Formula	Symmetry	Theory	Result	lab value
MoPa<sub>2</sub>PbO<sub>8</sub>	Cmmm, #65	r²SCAN shifted to the HSE06 gap	refractive index along the a axis at 589 nm 2.50; refractive index along the b axis at 589 nm 2.25; refractive index n<sub>c</sub> at 589 nm 2.80	-
Sm3InS6	Pnnm	r2SCAN	average net Bader charge per Sm atom 1.95 e; average net Bader charge per In atom 1.44 e; average net Bader charge per S atom -1.22 e	-
CaMg6ZnO8	P4/mmm	r²SCAN shifted to the HSE06 gap	long-wavelength refractive index 1.76; ion-clamped dielectric constant 3.11; refractive index at a wavelength of 589 nm 1.78; long-wavelength refractive-index anisotropy 0.011; Δn at 589 nm 0.012; Abbe no. 53	-
FeMo	R-3m, #166	r2SCAN	average Bader volume per Mo atom 15.3 Å^3; average Bader volume per Fe atom 11.7 Å^3	-
BeNbTaB	Amm2, #38	r2SCAN	enthalpy of formation -0.60 eV per atom	-
Cr<sub>2</sub>NiK<sub>2</sub>Se<sub>6</sub>	C2/m, #12	r2SCAN	closest Ni–Se contact distance 2.43 Å; closest Cr–Se contact distance 2.53 Å; closest K–Se contact distance 3.25 Å	-
ZrCuNaSe<sub>2</sub>S	Cmcm, #63	r2SCAN	average net Bader charge per Na atom 0.88 e; average net Bader charge per Cu atom 0.37 e; average net Bader charge per Zr atom 2.06 e; average net Bader charge per Se atom -1.07 e; average net Bader charge per S atom -1.17 e	-
ZnCeSr<sub>2</sub>S<sub>5</sub>	Cmc2<sub>1</sub>, #36	r2SCAN	mean energy of the filled sulfur 3p states measured from the valence band edge -1.70 eV	-
Mo3AlB4	Pmmm	r2SCAN	imaginary part of the dielectric constant due to interband transitions at 0.5 eV 27; imaginary part of the dielectric constant due to interband transitions at 0.75 eV 21; imaginary part of the dielectric constant due to interband transitions at 1 eV 19; imaginary part of the dielectric constant due to interband transitions at 1.25 eV 24; imaginary part of the dielectric constant due to interband transitions at 1.5 eV 24; imaginary part of the dielectric constant due to interband transitions at 2 eV 27	-
BaRu2O6	Pbam	r2SCAN	second-order elastic constant C<sub>44</sub> 59.4 GPa; second-order elastic constant C<sub>55</sub> 95.6 GPa; second-order elastic constant C<sub>66</sub> 77.2 GPa	-
Sr2GeSe2S2	Ama2	r²SCAN+rVV10	calculated volume deformation potential of the minimum direct band gap -0.71 eV; B 38.8 GPa	-
Sr3Ag2Zn4	C2/m	r2SCAN	average net Bader charge per Sr atom 1.37 e; average net Bader charge per Ag atom -0.95 e; average net Bader charge per Zn atom -0.55 e	-
antiperovskite CuNi<sub>3</sub>N	-	r2SCAN	CIELAB lightness L* 66; CIELAB a* (+ red, − green) 9; CIELAB yellow-blue coordinate b* 3; metric chroma C*<sub>ab</sub> 10	-
FeZr<sub>2</sub>Y	Immm, #71	r2SCAN	average Bader volume per Y atom 17.3 Å^3; average Bader volume per Zr atom 22.6 Å^3; average Bader volume per Fe atom 24.7 Å^3	-
In<sub>5</sub>La<sub>2</sub>Ge	Pbam, #55	r2SCAN	atomic volume 26.2 Å³ per atom	-
filled beta-cristobalite-type TaCsN<sub>2</sub>	-	HSE06	calculated smallest direct band-gap energy E<sub>g</sub>,dir 3.15 eV; calculated E<sub>g</sub> (with SOC) 3.07 eV; calculated E<sub>g</sub>^dir (with SOC) 3.07 eV	band gap = 2.2 eV (powder, diffuse reflectance)